Task: estimate the DFT (r2SCAN) result for BiAuCa (space group P63mc).
Answer: volume 27.0 Å³/atom
In the lab, BiAuCa (F-43m) shows a volume of 26.80 Å³/atom (diffraction).

Q: What does DFT (r2SCAN) give for Zn3RhRuCa (space group P6/mmm)?
A: The formation energy is -0.31 eV atom⁻¹.

Task: estimate the DFT (r2SCAN) result for PdNiAs (space group Imm2) (NM calculation).
Answer: theoretical density 9.38 g/cc, crystal binding energy relative to isolated atoms 4.22 eV atom⁻¹ and DOS at the Fermi level 0.378 per eV per atom
When PdNiAs (majakite) is measured, the density is 10.42 g/cm³ (X-ray density).

Task: estimate the r2SCAN+U result for FePO4 (space group P-1).
Answer: formation energy -2.20 eV atom⁻¹
In the lab, FePO4 (phase not stated) shows a formation enthalpy of -299.6 kcal/mol (298 K).

Task: estimate the DFT (r2SCAN) result for GaFeMn2C (space group C2/m).
Answer: volume 12.2 Å³/atom

Task: estimate the hybrid DFT (HSE06) result for BaCuScTeS2 (space group Cmcm).
Answer: computed E_gap 0.95 eV

Task: estimate the DFT (r2SCAN) result for CdS2O7 (space group P21/c).
Answer: volume 14.0 Å³/atom

Task: estimate the DFT (r2SCAN) result for CdNi4P3 (space group Imm2).
Answer: volume 12.9 Å³/atom

Q: What does DFT (r2SCAN) give for WCaO4 (space group P2/c)?
A: The theoretical density is 6.26 g/cc and the crystal binding energy relative to isolated atoms is 6.41 eV atom⁻¹.
As measured, WCaO4 (scheelite, I41/a) has a density of 6.06 g/cm³ (298 K).

Task: estimate the PBEsol+DMFT at 1200 K result for CoHfB2O6 (space group R-3) (double counting: following, kelvin: 1200).
Answer: magnetic-ion contribution to the states at the poorer edge of the DMFT gap (0 if there is no gap or a wide band sets it) 5 %

Q: What does hybrid DFT (HSE06) give for AsF3 (space group Pna21)?
A: The computed Eg^dir is 6.87 eV.

Q: What does DFT-LDA give for Bi3Hg2K3 (space group Cmcm)?
A: The magnetic moment is 0.00 Bohr magnetons per atom.

Q: What does DFT (r2SCAN) give for NiYSi2 (space group Cmcm)?
A: The volume is 16.1 Å³/atom.

Task: estimate the r2SCAN+U result for TiF3 (space group I41).
Answer: magnetic moment 0.00 Bohr magnetons per atom

Task: estimate the r2SCAN+rVV10 result for SnBeF4 (space group P21/m).
Answer: computed monolayer Eg,dir − Eg 0.07 eV, depth of the highest occupied state below the vacuum level in an isolated layer 6.94 eV, vacuum level offset ΔE_vac between the two sides of an isolated layer 0.00 eV, computed band gap shift of the free-standing single layer relative to the bulk 0.37 eV and 2D magnetization M2D of a freestanding layer 0 μB per nm²

Task: estimate the DFT (r2SCAN) result for ZnMnSi2As4 (space group I-4).
Answer: ferromagnetic stabilization energy relative to the lowest competing magnetic order -14 meV per magnetic atom

Q: What does DFT (r2SCAN) give for PtPdNiFe (space group P42/mmc)?
A: The theoretical density is 12.90 g/cc, the formation energy ΔEcp relative to the most competing phases is 17 meV atom⁻¹, the crystal binding energy relative to isolated atoms is 4.99 eV atom⁻¹ and the DOS at the Fermi level is 0.59 per eV per atom.

Q: What does r2SCAN+rVV10 give for WV2I12 (space group P-31m)?
A: The magnetic moment is 0.00 Bohr magnetons per atom.

Task: estimate the r2SCAN+U result for FeHAs2O7 (space group P1).
Answer: volume 11.9 Å³/atom

Task: estimate the HSEsol result for Al2MgTe4 (space group R-3m).
Answer: computed Eg^dir 1.46 eV, theoretical density 4.55 g/cc and formation energy ΔEcp relative to the most competing phases 30 meV atom⁻¹

Task: estimate the hybrid DFT (HSE06) result for V3BrCl5 (space group P31m).
Answer: computed Eg^dir 4.12 eV

Q: What does r2SCAN linear response give for OsCrSr2O6 (space group R-3) (transition: Curie)?
A: The paramagnetic Curie temperature θp from linear-response theory is -879 K and the spin-wave bandwidth (linear response) is 167 meV.

Q: What does DFT (r2SCAN) give for CuF2 (space group Pbca)?
A: The average AM spin splitting is 0.029 eV and the altermagnetic (AM) stabilisation energy ΔE = min(E_non-AM) − min(EAM) is 1.1 meV per magnetic atom.

Q: What does r2SCAN0 give for AcK3Br6 (space group R3)?
A: The formation energy is -2.21 eV atom⁻¹.

Q: What does r2SCAN+U give for OsTiCaNaO6 (space group P21)?
A: The theoretical density is 5.92 g/cc and the formation energy ΔEcp relative to the most competing phases is -1 meV atom⁻¹.

Q: What does hybrid DFT (HSE06) give for BAsS3 (space group P213)?
A: The computed E_gap is 3.35 eV.

Q: What does DFT (r2SCAN) give for VBO4 (space group I41/amd) (NM calculation)?
A: The formation energy is -2.34 eV atom⁻¹.

Q: What does DFT (PBE) give for Tl3Ca7N2 (space group Cmmm)?
A: The formation energy is -0.63 eV atom⁻¹.

Q: What does DFT (r2SCAN) give for CaCuFe2O5 (space group P21/m)?
A: The volume is 10.5 Å³/atom.

Task: estimate the r2SCAN+rVV10 result for TaSCl3 (space group C2/m).
Answer: volume 24.4 Å³/atom

Q: What does r2SCAN linear response give for K3Fe2Te4F (space group Imm2)?
A: The spin-wave bandwidth (linear response) is 129 meV, the paramagnetic Curie temperature θp from linear-response theory is -1088 K and the linear-response magnon speed is 55.4 km/s.

Q: What does DFT (r2SCAN) give for KRhF6 (space group R-3)?
A: The highest magnetic moment on any atom is 1.00 μB and the net magnetization is 0.00 T.